Calculations on Mo3 Ru1 (No. 11) (at 12 GPa) with SCAN yield a mean density of states in a window of roughly ±0.2 eV centred on EF of 0.806 states/eV per atom.

Calculations on HfSi5N8 (F-43m) with LDA (VWN) yield an electron effective mass of 0.50 m_0.

Calculations on Ba5Bi2OSe (P4/mmm) (on the lattice of Ba5Bi2OTe) with DFT (r2SCAN) yield a reciprocal of the direction-averaged inverse hole effective mass of 0.245 m_0, a Voigt–Reuss–Hill shear modulus of 19.70 GPa, a VRH Young's modulus of 48.46 GPa, a single-crystal elastic constant C11 of 60.67 GPa and a single-crystal elastic constant C12 of 15.67 GPa.

Calculations on ZnRhH6 (R-3) with AM05 (remark: doubtful: it includes the strain energy of another functional's geometry) yield a formation energy of 0.24 eV per atom.

With DFT (r2SCAN), we obtain for In1 Nb3 (No. 223) (+2% biaxial strain in the (001) plane) a mean density of states in a window of roughly ±0.2 eV centred on EF of 1.427 states/eV per atom, an elastic strain energy of 9.765 meV atom⁻¹ and an average in-plane stress (tensile positive) of 4.375 GPa.

Calculations on FeMg6Ge2 (P-62m) (-1.5% biaxial strain in the (11-20) plane) with DFT (r2SCAN) yield a net spin moment of 0.23 Bohr magnetons per atom.

In experiments on CdTiO3 (Pna21), the volume is 11.03 Å³/atom (diffraction). With PET-OMat-S (machine-learned potential), we obtain for cadmium titanate (CdTiO3) (No. 62) an atomic volume of 11.4 Å³/atom.

Measurements on unstrained SrTiO3 (I4/mcm) find a volume of 11.84 Å³/atom (diffraction). With rigid-ion Morse (force field), we obtain for antiferrodistortive strontium titanate (-0.75% biaxial strain in the (110) plane) (remark: doubtful) an atomic volume of 12.0 Å³/atom.